Cs2NaTaTe4 [C2/c, No. 15]
functional: r2SCAN+rVV10
elastic shear modulus: 5 GPa
Young's modulus: 12 GPa

Ta6MoN7 [P31, No. 144]
functional: r²SCAN
volumetric mass density: 14.23 g/cm^3
E_hull (compound itself excluded from the hull): 31 meV/atom
crystal binding energy relative to isolated atoms: 7.42 eV per atom
density of states at the Fermi level: 0.12 per eV per atom

K2TiSb2S6 [P-3, No. 147]
functional: r2SCAN+rVV10
volumetric mass density: 3.32 g/cm^3
E_hull (compound itself excluded from the hull): 21 meV/atom
crystal binding energy relative to isolated atoms: 3.83 eV per atom

WCo2Rh (001) [Cmcm, No. 63]
functional: r²SCAN
E_surf: 2.63 J/m2

Cu3Se2S (010) [Cmcm, No. 63]
functional: r²SCAN
work function φ: 5.10 eV

InGaTe2 [P63mc]
functional: r2SCAN+rVV10
volumetric mass density: 5.56 g/cm^3
E_hull (compound itself excluded from the hull): 24 meV/atom
crystal binding energy relative to isolated atoms: 3.07 eV per atom

Gd2O3 (gadolinium oxide) [Cmce, No. 64]
functional: r²SCAN
elastic shear modulus: 33 GPa
Young's modulus: 92 GPa
experimental value: Gd2O3 (C2/m): shear modulus 58.8 GPa (polycrystal, room-temperature moduli extrapolated linearly to zero porosity); Gd2O3 (phase not stated): Young's modulus 124 GPa (ceramic, containing about 2% Tb, sintered at 1500 C)

CaSn2Te4 [R-3m, No. 166]
functional: r2SCAN+rVV10
formation enthalpy: -0.64 eV per atom

Li2HfTeO6 [R-3, No. 148]
functional: r²SCAN
calculated E_g (direct): 4.24 eV

HfTa2Co2CuInSn2 [P3m1]
functional: r²SCAN
volume: 17.9 Å3/atom

AlThF7 [P212121, No. 19]
functional: r²SCAN
volume: 13.8 Å3/atom

Tl3Nb4O12 [R-3m, No. 166]
functional: r²SCAN
volumetric mass density: 6.56 g/cm^3
E_hull (compound itself excluded from the hull): 90 meV/atom
crystal binding energy relative to isolated atoms: 5.78 eV per atom
density of states at the Fermi level: 0.43 per eV per atom

LaAcO2Te [Cmcm, No. 63]
functional: HSE06
formation enthalpy: -3.16 eV per atom

LiMgMnIn12Al2As16 (111) [Fmm2, No. 42]
functional: r²SCAN
E_ad (intact H2O, r2SCAN): -1.15 eV

Mg3HgSn4As8 [P-4]
functional: r2SCANh
magnetic moment: 0.00 μB/atom

MnIn17Ga18As35S [Pm, No. 6]
functional: r2SCAN+rVV10
magnetic moment: 0.00 μB/atom

V5B2HSe [I4/mcm, No. 140], face: (0 0 1)
functional: a learned potential, on slabs that it relaxed and DFT didn't
average surface energy of the equilibrium crystal shape from slabs relaxed with a machine-learned potential rather than DFT: 2.56 J/m2
fractional contribution of the dominant facet family to the Wulff surface area, using MLFF-relaxed rather than DFT-relaxed slabs: 27 %
flatness of the equilibrium crystal shape from slabs relaxed with a machine-learning potential rather than DFT: 1.29
equilibrium crystal shape (ECS) elongation from MLFF-relaxed slabs without DFT relaxation: 1
Wulff shape sphericity (MLIP-relaxed slabs, no DFT relaxation): 0.95
relative area of the {001} form in the equilibrium morphology (slabs optimised with a machine-learning force field, not by DFT): 26 %

Ga4Al2O9 [P-3c1, No. 165]
functional: HSE06
volume: 9.2 Å3/atom

Pr2PdSn6 (061) [Cmmm, No. 65]
functional: r²SCAN
E_surf: 0.86 J/m2

KLiSi10O21 [P2/c]
functional: r²SCAN
volumetric mass density: 2.49 g/cm^3
E_hull (compound itself excluded from the hull): 39 meV/atom
crystal binding energy relative to isolated atoms: 6.22 eV per atom

MgIn10Se10S6 [Pnnm, No. 58]
functional: r2SCAN+rVV10
formation enthalpy: -0.76 eV per atom

K2Sc6Se6S3 (11-6) [P2/m, No. 10]
functional: r²SCAN
E_surf: 0.43 J/m2

Ca5Ge3H [I4/mcm, No. 140]
functional: r²SCAN
elastic shear modulus: 33 GPa
Young's modulus: 80 GPa

Ac4FeAl3O12 [Im-3m]
functional: r2SCAN+U
volumetric mass density: 8.70 g/cm^3
E_hull (compound itself excluded from the hull): 8 meV/atom

HgCd2TeSe2 [Cc, No. 9]
functional: r2SCAN+rVV10
formation enthalpy: -0.50 eV per atom

SrRhGe3 [Cmmm], (110) surface
functional: r²SCAN
E_surf: 0.88 J/m2

kotoite-type cadmium orthoborate
functional: G0W0@r2SCAN (with r2SCAN's spin-orbit coupling added)
smallest direct bandgap in single-shot GW (G₀W₀) with spin–orbit effects: 3.84 eV
calculated minimum direct gap minus fundamental gap from G0W0 with spin-orbit coupling: 0.00 eV

HfFeAl [Cmcm, No. 63]
functional: r²SCAN
magnetic polarization J: 0.00 T
abs(P(E_F)): 0.00 %
energy gain of the FM state over the most stable alternative spin configuration: -12 meV per magnetic atom

CdBeS2 [I-42d, No. 122]
functional: r2SCAN+rVV10
formation enthalpy: -0.98 eV per atom

NaInSi2O6 [C2/c], no spin
functional: r²SCAN
formation enthalpy: -2.64 eV per atom

Bi2Mg7O10 [P21]
functional: r2SCAN+U
volumetric mass density: 5.75 g/cm^3
E_hull (compound itself excluded from the hull): 41 meV/atom

Ta2N (ditantalum nitride) [P-3m1, No. 164], (0001) surface
functional: r²SCAN
work function φ: 4.92 eV